DFT results

compound; symmetry; system; experiment; method; remark; result
4H-PbI₂; -; two-dimensional (2D) nanosheet, 1-layer slab; -; PBE+D3(BJ); -; energy of cleavage 0.20 J/m^2
Ga2AlInO6; R3; neutral In-on-Ga antisite (site 1 of 2), 40-atom cell, from the pure elements; -; PBE+D3(BJ); doubtful: it includes the strain energy of another functional's geometry; formation energy E_f 1.32 eV
NiPtGeSi; P4mm; -; -; optB88-vdW; doubtful: it includes the strain energy of another functional's geometry; formation enthalpy -0.27 eV atom⁻¹
AlFeP2S6; -; sheet; -; PBEsol; -; electron affinity χ 4.38 eV
Zn₂SSe; C222; neutral Se-site vacancy, in-plane biaxial strain of +0.75%, (110) orientation (pseudocubic {100}), 32-atom simulation cell; -; HSE06@PBE; -; "theoretical largest spacing between adjacent energy levels near the Fermi level 2.286 eV; theoretical occupied-unoccupied gap 2.286 eV"
Co2Pt3Ni; C2/m; -; -; EAM (force field); -; bulk modulus 226 GPa
AgLiCl₂; I4₁/amd; -; -; revPBE; -; "theoretical largest spacing between adjacent energy levels near the Fermi level 1.740 eV; theoretical occupied-unoccupied gap 1.740 eV"
BeCdSn2P4; I-4; -; -; HSE06@PBE; -; theoretical bandgap energy 1.38 eV
ZnCd₂S₂Se(100) slab; Imm2; thickness t = 6.1 Å; -; HSE06; -; theoretical bandgap energy 2.87 eV
Cd₅S₃SeTe; R3m; -; -; PBEsol; -; formation enthalpy -0.55 eV atom⁻¹
SnGeSTe; R3m; -; -; PBE; -; "theoretical largest spacing between adjacent energy levels near the Fermi level 0.435 eV; theoretical occupied-unoccupied gap 0.435 eV"
NiPd; R3̄m; -; -; PET-OMat-S (machine-learned potential); -; volume 13.3 A^3/atom
BeLiAs(001) slab; P4/nmm; thickness t = 6.1 Å; -; PBEsol+D3(BJ); -; surface formation energy 0.73 J/m^2
FeScCl₆; R3; -; -; rev-vdW-DF2; doubtful; conduction-band effective mass 4.18 m_e
Sb₂S₃; Pnma; -; volume = 24.25 Å³/atom (173 K, diffraction); SevenNet-l3i5+D3(BJ) (machine-learned potential); -; volume 23.4 A^3/atom
Zn₆S₂SeTe₃; P3m1; substitutional Ga on the Zn site (site 4 of 6), 5.56% Ga substitution; -; PBEsol; doubtful: the moment doesn't fit the electron count, so bands are partly filled on this k-mesh; theoretical occupied-unoccupied gap 0.000 eV